Calculated properties

PBE run on aluminum antimonide, film, in (110) orientation,, about 9 Å thick, with arsenic in place of the outermost antimony finished: ionization energy = 5.00 eV
HSE06@PBE run on cubic K2SiF6 [Fm-3m], (110) surface, 8.6 Å film finished: ionization energy = 10.09 eV
HSE06 run on HfSSe, neutral Se vacancy in a sheet, cell size N_atoms = 36 (remark: doubtful: the step to a band edge, which was taken from another method's bands, may not hold here) finished: ionization energy = 4.83 eV
LDA run on BaZnAsF(1 0 0) [P4/nmm, tetragonal], 8.4 Å thin film finished: ionization energy = 3.81 eV
LDA run on GeSi2N4 [P21/m], (010) surface, 4.5 Å film finished: ionization energy = 6.14 eV
PBE run on ZrTiO4 [Pmn21], (100) surface, 5.8 Å film finished: ionization energy = 7.51 eV
AM05 run on InTe, neutral Te vacancy in a sheet, 36-atom cell finished: ionization energy = 5.13 eV
PBEsol run on ordered AlTe0.5Se0.125S0.375, two-dimensional crystal (remark: doubtful) finished: ionization energy = 4.93 eV
rSCAN run on SnGe2SeTe2 [P3m1], (11-20) surface, 4.2 Å film finished: ionization energy = 4.78 eV
HSE06 run on PbSnSTe(11-20) [R3m, rhombohedral], 6.5 Å thin film finished: ionization energy = 4.58 eV
rev-vdW-DF2 run on Sn2Ge6S3Se5 [Pm], sheet, 1 layer finished: ionization energy = 4.88 eV
PBE+D3(BJ) run on magnesium oxide, film, in (10-10) orientation,, film thickness ~14 Å finished: ionization energy = 5.42 eV
r²SCAN run on cubic rubidium borohydride(0 0 1) [F-43m, cubic], 17.4 Å thin film finished: ionization energy = 6.86 eV
LDA run on germanium arsenide, two-dimensional crystal finished: ionization energy = 5.47 eV
LDA run on 2H-LiNbS2(11-20) [P63/mmc, hexagonal], 8.3 Å thin film finished: ionization energy = 4.22 eV
LDA run on InAlS3 [P63/mmc], (10-10) surface, 10.2 Å film finished: ionization energy = 5.94 eV
PBE run on ordered KCl0.6Br0.4(1 0 0) [Immm, orthorhombic], 4.5 Å thin film finished: ionization energy = 5.70 eV
HSE06@PBE run on ordered SnS0.6Se1.4 [Cm, monoclinic], two-dimensional crystal, 1L (remark: doubtful) finished: ionization energy = 6.53 eV
r²SCAN run on TaVO5(0 1 0) [P21/m, monoclinic], 5.6 Å thin film finished: ionization energy = 7.25 eV
HSE06@PBE run on In2Si2O7 [C2/m], (110) surface, 5.2 Å film finished: ionization energy = 8.62 eV
PBEsol run on ordered SrHf0.5Ti0.5O3(1 0 0) [I4/m, tetragonal], 8.4 Å thin film finished: ionization energy = 6.16 eV
LDA run on chalcopyrite copper indium diselenide(1 1 0), 10.2 Å thin film finished: ionization energy = 5.14 eV; vs measured: CuInSe2 (I-42d): ionisation energy = 5.65 eV (single crystal, (011) face, photoelectron spectroscopy)
r²SCAN run on orthorhombic perovskite strontium hafnate(1 0 0) [Pnma, orthorhombic], 5.8 Å thin film finished: ionization energy = 5.13 eV
HSE06@PBE run on ordered Mg0.5Zn0.5O(0 1 0) [Pmmn, orthorhombic], 4.2 Å thin film finished: ionization energy = 6.58 eV
PBEsol run on ordered In0.5Ga0.5Sb0.5As0.5(11-20) [P3m1, trigonal], 4.4 Å thin film finished: ionization energy = 5.25 eV
HSE06@PBE run on GeSi5 [I-4m2], (100) surface, 3.9 Å film, hydrogen-capped finished: ionization energy = 5.48 eV
r2SCAN+rVV10 run on ordered BiBr1.5I1.5 [Cm, monoclinic], two-dimensional crystal, 1L (remark: doubtful) finished: ionization energy = 6.92 eV
PBE run on MoSeTe, neutral Te-on-Se antisite in a sheet, 36-atom cell (remark: doubtful) finished: ionization energy = 5.40 eV
PBE run on cadmium orthosilicate(0 1 0) [Pbam, orthorhombic], 4.9 Å thin film finished: ionization energy = 4.77 eV
PBEsol run on silica, film, in (0001) orientation,, about 9 Å thick, with selenium in place of the outermost oxygen finished: ionization energy = 6.46 eV
HSE06@PBE run on w-aluminum nitride(10-10), 13.6 Å thin film finished: ionization energy = 6.55 eV; vs measured: AlN (P63mc): ionisation energy = 9.5 eV (air-exposed epitaxial film, unchanged after sputter and anneal, synchrotron ARUPS)
HSE06@PBE run on Mg3Zn3SSe5(0 1 0) [Cm, monoclinic], 12.3 Å thin film finished: ionization energy = 6.66 eV